DFT results

[HSE06] Mn4CoNi3 [Fmm2] (remark: not the ground state; doubtful): volume = 10.1 Å3/atom
[HSE06] SrInClBr2 [P2_1/m]: volume = 35.6 Å3/atom
[r2SCAN] CsAuTeSe2 [C2/c]: volume = 35.4 Å3/atom
[PBEsol] lanthanum ytterbium oxide perovskite: volume = 14.5 Å3/atom [lab value: LaYbO3 (Pna21): volume = 14.65 Å³/atom (diffraction)]
[MACE-MPA-0 (machine-learned potential)] Cu2SnTe3 [Cm]: volume = 29.5 Å3/atom
[r²SCAN+D3(BJ)] InGa [Cmmm]: volume = 21.7 Å3/atom
[vdW-DF2] PdPt3Ni4Sn8 [I4mm]: volume = 21.7 Å3/atom
[PBEsol] ScNbP [Pnma]: volume = 16.6 Å3/atom
[r²SCAN+D3(BJ)-ATM] Sc5Ag4Zn [P4/mmm]: volume = 19.4 Å3/atom
[SevenNet-0 (machine-learned potential)] ScZr3Cu4 [P4/mmm]: volume = 17.5 Å3/atom
[SevenNet-l3i5 (machine-learned potential)] Hf3C [P6_322]: volume = 18.0 Å3/atom
[HSE06+D3] SnSSe [P2/m]: volume = 25.2 Å3/atom
[EAM (force field)] PdAg5 [Cmmm]: volume = 16.6 Å3/atom
[vdW-DF2] Sb3AsS6 [Pmc2_1]: volume = 27.7 Å3/atom
[PET-MAD-S 1.6 (machine-learned potential)] TiTaWRu [P4mm]: volume = 15.9 Å3/atom
[r²SCAN+D3(BJ)] NbSn2S6 [C2/m]: volume = 22.2 Å3/atom
[SevenNet-0 (machine-learned potential)] Ir8Rh [I4/mmm]: volume = 14.5 Å3/atom
[SevenNet-0+D3(BJ) (machine-learned potential)] In3Al2P3Sb2 [Imm2]: volume = 26.7 Å3/atom
[rev-vdW-DF2] HfZrI2Br2Cl2 [C2]: volume = 31.8 Å3/atom
[SevenNet-0 (machine-learned potential)] Sr4Ca2SSe3Te2 [C2/m]: volume = 31.6 Å3/atom
[PBEsol] Y4Si5Ge [C2/m]: volume = 19.6 Å3/atom
[LDA] YRhZn2Cd2 [Imm2]: volume = 16.8 Å3/atom
[r2SCAN] Sc5AgSeS7 [R3m]: volume = 22.5 Å3/atom
[r²SCAN+rVV10] RbSb [P212121]: volume = 41.9 Å3/atom [lab value: volume = 42.17 Å³/atom (diffraction)]
[r2SCAN] BaH2TeO2F4 [Pmn2_1]: volume = 13.6 Å3/atom
[optB88-vdW] Sr2CuSb [I4/mmm]: volume = 30.1 Å3/atom
[r2SCAN] TiIrSi [Pnma]: volume = 14.5 Å3/atom
[PBEsol] V2Rh3Pt [Cmmm] (remark: doubtful: it relaxed to a cell whose proportions differ from the given one's by over 8%): volume = 13.5 Å3/atom
[r2SCAN] BaHfF6 [Cmme] (remark: doubtful: two programs disagree under PBEsol): volume = 14.7 Å3/atom
[r2SCAN] Mn2IrSi [F-43m] (remark: doubtful): volume = 13.5 Å3/atom
[r2SCAN] Ta3NbV [C2/m]: volume = 17.1 Å3/atom
[PBEsol] K6Na6Bi3Sb [Cm]: volume = 36.3 Å3/atom